Calculated properties

SevenNet-l3i5 (machine-learned potential) run on lanthanum silver oxide (LaAgO3) [R-3c] (remark: without LO-TO splitting) finished: highest Γ-point phonon frequency = 484 1/cm
rVV10 run on H5NCl2 [Imm2], at 2 GPa (remark: without LO-TO splitting) finished: highest Γ-point phonon frequency = 3166 1/cm
EAM (force field) run on Ta-Ti-Mo compound TaTiMo3 [I4mm] (remark: without LO-TO splitting) finished: highest Γ-point phonon frequency = 254 1/cm
PBEsol run on Hf2ZrTiO8 [Cmm2] (remark: without LO-TO splitting) finished: highest Γ-point phonon frequency = 794 1/cm
PBEsol run on La3P2S [Immm] (remark: without LO-TO splitting) finished: highest Γ-point phonon frequency = 259 1/cm
r2SCAN run on In2Ga3AlSb6 [Pmm2] (remark: without LO-TO splitting) finished: highest Γ-point phonon frequency = 319 1/cm
HISS run on yttrium gallium hydride (YGaH6) [R-3m] (remark: without LO-TO splitting) finished: highest Γ-point phonon frequency = 1740 1/cm
MACE-MPA-0 (machine-learned potential) run on Rh5Ni [P4/mmm] (remark: without LO-TO splitting) finished: highest Γ-point phonon frequency = 222 1/cm
r2SCAN run on TiCs2Br5I [I4mm], (110) plane strained biaxially by +1% (remark: without LO-TO splitting) finished: highest Γ-point phonon frequency = 256 1/cm
r2SCAN run on β-MoSi2 [P6222], +5.4% shear strain between [1-100] and [0001] (remark: doubtful: differences from other cells or methods may come from unequal k-meshes, smearings or other settings; without LO-TO splitting) finished: highest Γ-point phonon frequency = 422 1/cm [measured: unstrained MoSi2 (I4/mmm): highest zone-centre phonon 440 cm⁻¹ (Raman scattering)]
r2SCAN run on MgAgAs-type PtTiGe, (110) plane strained biaxially by -1.5% (remark: without LO-TO splitting) finished: highest Γ-point phonon frequency = 261 1/cm
PBEsol run on 4H-SiC [P63mc] (remark: without LO-TO splitting) finished: highest Γ-point phonon frequency = 907 1/cm [measured: SiC (3-layer polytype, F-43m): highest zone-centre phonon 795 cm⁻¹ (Raman)]
PBEsol run on Ti3Co2Cu [P-3m1] (remark: without LO-TO splitting) finished: highest Γ-point phonon frequency = 287 1/cm
PBEsol run on KHBr2 [R-3m] (remark: without LO-TO splitting) finished: highest Γ-point phonon frequency = 975 1/cm
r2SCAN run on In5NAs3Sb [R3m], P = 2 GPa (remark: without LO-TO splitting) finished: highest Γ-point phonon frequency = 519 1/cm
r2SCAN run on cesium lithium copper bromide (CsLiCu2Br4) [I222], uniaxial [100] strain of +1% (remark: without LO-TO splitting) finished: highest Γ-point phonon frequency = 305 1/cm
MACE-MPA-0 (machine-learned potential) run on Ni-Pt-Al compound NiPtAl2 [P4/mmm] (remark: without LO-TO splitting) finished: highest Γ-point phonon frequency = 326 1/cm
PBEsol run on InGa3NAs3 [Amm2] (remark: without LO-TO splitting) finished: highest Γ-point phonon frequency = 449 1/cm
MACE-MPA-0 (machine-learned potential) run on Sn3ZrS5Se3 [R3m] (remark: without LO-TO splitting) finished: highest Γ-point phonon frequency = 302 1/cm
r2SCAN run on Sn [P21/m] (remark: without LO-TO splitting) finished: highest Γ-point phonon frequency = 203 1/cm [measured: Sn (beta-Sn, body-centred tetragonal, I41/amd): highest zone-centre phonon 125.1 cm⁻¹ (300 K, Raman scattering)]
MACE-MPA-0 (machine-learned potential) run on Cu-Ni-In compound CuNi3In4 [Im-3m] (remark: without LO-TO splitting) finished: highest Γ-point phonon frequency = 185 1/cm
PBEsol run on lithium gold silicide (LiAuSi2) [P-6m2] (remark: without LO-TO splitting) finished: highest Γ-point phonon frequency = 672 1/cm
PET-MAD-S 1.6 (machine-learned potential) run on Zn3Hg2S3Te2 [R3m] (remark: without LO-TO splitting) finished: highest Γ-point phonon frequency = 319 1/cm
PBEsol run on scandium indium yttrium nitride (Sc3In2YN6) [P-3m1] (remark: without LO-TO splitting) finished: highest Γ-point phonon frequency = 613 1/cm